DFT results

At the HSE06+D3 level, rhombohedral thallium indium diselenide (R3m, no. 160) shows a cell volume per atom of 26 Å^3/atom. In experiments on TlInSe2 (I4/mcm), the volume is 27.77 Å³/atom (diffraction).